* NiRuF6 [P312], -2% uniaxial strain along [1-100]: r²SCAN lattice parameter a 4.750 Å, lattice parameter c 4.639 Å, density ρ 4.955 g/cc, nearest-neighbor distance averaged over all atoms 1.940 Å, min. Ru–1NN distance 1.933 Å, maximum distance from Ru to its first-shell neighbors 1.935 Å
* Co3Rh2 [Fmmm], at 5 GPa: PBEsol lattice parameter a 2.637 Å, cell parameter along the b axis 4.308 Å, lattice parameter c 20.92 Å, density ρ 10.69 g/cc, nearest-neighbor distance averaged over all atoms 2.412 Å, min. Co–1NN distance 2.351 Å
* Zr4Pt7Ge6 [Im-3m], at 2.5 GPa: r²SCAN lattice parameter a 8.279 Å, density ρ 12.68 g/cc, nearest-neighbor distance averaged over all atoms 2.665 Å
* CCl3F3Si [C2/m]: HSE06+D3 lattice parameter a 11.88 Å, cell parameter along the b axis 9.353 Å, lattice parameter c 6.336 Å, density ρ 1.921 g/cc, nearest-neighbor distance averaged over all atoms 1.669 Å, angle β between the conventional lattice vectors a and c 92.22 degrees; vs experiment: a = 11.644, b = 9.383, c = 6.227 Å (single crystal, single-crystal X-ray diffraction, on the paper's own axes)
* CuZr [Pm-3m]: r²SCAN lattice parameter a 3.255 Å, density ρ 7.453 g/cc, nearest-neighbor distance averaged over all atoms 2.819 Å; vs experiment: a = 3.256 Å (reference value quoted for comparison with XRD); CuZr (amorphous): density = 7.3 g/cm³ (melt-spun metallic glass ribbon)
* GaTcGd2 [P63cm]: PBE+U lattice parameter a 8.019 Å, lattice parameter c 9.798 Å
* NiPtSr2O6 [R-3]: r²SCAN lattice parameter a 5.578 Å, lattice parameter c 13.10 Å, density ρ 7.409 g/cc, nearest-neighbor distance averaged over all atoms 2.043 Å, min. O–1NN distance 1.934 Å, maximum distance from O to its first-shell neighbors 2.020 Å
* RuLa2SrO6 [R-3]: r²SCAN lattice parameter a 6.121 Å, lattice parameter c 13.68 Å, density ρ 6.313 g/cc, nearest-neighbor distance averaged over all atoms 2.131 Å
* PtNb2 [I4/mcm]: r²SCAN lattice parameter a 6.389 Å, lattice parameter c 5.205 Å, density ρ 11.91 g/cc, nearest-neighbor distance averaged over all atoms 2.701 Å
* Al2HgPo4 [I-4], +2% biaxial strain in the (001) plane: HSE06 lattice parameter a 6.512 Å, lattice parameter c 11.95 Å, density ρ 7.146 g/cc, nearest-neighbor distance averaged over all atoms 2.770 Å, min. Hg–1NN distance 2.955 Å, maximum distance from Hg to its first-shell neighbors 2.955 Å
* AlGa2B2As5 [Cm], +1% biaxial strain in the (010) plane: r²SCAN lattice parameter a 19.95 Å, cell parameter along the b axis 3.725 Å, lattice parameter c 5.352 Å, density ρ 4.874 g/cc, nearest-neighbor distance averaged over all atoms 2.229 Å, min. B–1NN distance 2.109 Å
* BaSrZr2O6 [Imm2], -2% uniaxial strain along [100]: r²SCAN lattice parameter a 5.775 Å, cell parameter along the b axis 8.319 Å, lattice parameter c 5.945 Å, density ρ 5.853 g/cc, nearest-neighbor distance averaged over all atoms 2.198 Å, min. O–1NN distance 2.080 Å
* Ca2IrGaO6 [C2/m]: r²SCAN lattice parameter a 9.395 Å, cell parameter along the b axis 5.422 Å, lattice parameter c 5.485 Å, density ρ 6.402 g/cc, nearest-neighbor distance averaged over all atoms 2.036 Å, angle β between the conventional lattice vectors a and c 125.6 degrees
* C8H6BrN3O2 [P-1], at 2 GPa: r²SCAN+D3(BJ) lattice parameter a 4.461 Å, cell parameter along the b axis 9.319 Å, lattice parameter c 9.343 Å, density ρ 2.212 g/cc, nearest-neighbor distance averaged over all atoms 1.215 Å, min. N–1NN distance 1.046 Å
* NbWMoSe6 [Cm], at 2 GPa: r²SCAN+D3(BJ) lattice parameter a 12.56 Å, cell parameter along the b axis 3.342 Å, lattice parameter c 9.921 Å, density ρ 7.801 g/cc, nearest-neighbor distance averaged over all atoms 2.526 Å, min. Mo–1NN distance 2.521 Å
* Nd2CuO4 [I4/mmm], at 4.5 GPa: PBEsol lattice parameter a 3.868 Å, lattice parameter c 11.59 Å, density ρ 7.972 g/cc, nearest-neighbor distance averaged over all atoms 2.133 Å, min. O–1NN distance 1.934 Å, maximum distance from O to its first-shell neighbors 2.282 Å; vs experiment: Nd2CuO4 (I4/mmm) at ambient pressure: a = 3.94 Å; Nd2CuO4 (tetragonal, I4/mmm) at ambient pressure: density = 7.3 g/cm³
* Al2NiRh [Fm-3m]: r²SCAN lattice parameter a 5.864 Å, density ρ 7.100 g/cc, nearest-neighbor distance averaged over all atoms 2.539 Å
* Nb2MoWPt2Al10 [Fmm2], at 7.5 GPa: r²SCAN lattice parameter a 7.314 Å, cell parameter along the b axis 7.460 Å, lattice parameter c 17.16 Å, density ρ 7.984 g/cc, nearest-neighbor distance averaged over all atoms 2.618 Å, min. W–1NN distance 2.624 Å
* YAsS [Pnma]: PBEsol lattice parameter a 16.78 Å, cell parameter along the b axis 3.777 Å, lattice parameter c 3.791 Å, density ρ 5.417 g/cc, nearest-neighbor distance averaged over all atoms 2.694 Å; vs experiment: a = 16.889, b = 3.806, c = 3.841 Å (high-resolution synchrotron powder X-ray diffraction, on the paper's own axes)
* GeBi2Te4 [R-3m]: r²SCAN+rVV10 lattice parameter a 4.331 Å, lattice parameter c 42.06 Å, density ρ 7.299 g/cc, nearest-neighbor distance averaged over all atoms 3.025 Å, min. Ge–1NN distance 2.996 Å, maximum distance from Ge to its first-shell neighbors 2.996 Å; vs experiment: a = 4.322 Å (trigonal), density = 7.54 g/cm³ (hexagonal)
* Mo2NbSe4Te2 [P3m1]: rev-vdW-DF2 lattice parameter a 3.380 Å, lattice parameter c 20.98 Å, density ρ 6.846 g/cc, nearest-neighbor distance averaged over all atoms 2.635 Å
* ZnCo2RhSc4 [R-3m]: r²SCAN (remark: doubtful: a missing or small moment may come from starting with too little spin, or none) lattice parameter a 4.494 Å, lattice parameter c 22.18 Å
* RhNiF6 [R-3]: r²SCAN lattice parameter a 4.900 Å, lattice parameter c 13.49 Å, density ρ 4.893 g/cc, nearest-neighbor distance averaged over all atoms 1.935 Å
* Tl2MnSnTe4 [I-42m], +2% biaxial strain in the (001) plane: r²SCAN lattice parameter a 8.818 Å, lattice parameter c 7.057 Å, density ρ 6.614 g/cc, nearest-neighbor distance averaged over all atoms 2.969 Å, min. Mn–1NN distance 2.782 Å, maximum distance from Mn to its first-shell neighbors 2.782 Å; vs experiment: unstrained Tl2MnSnTe4 (I-42m): a = 8.45, c = 7.108 Å (175 K, diffraction)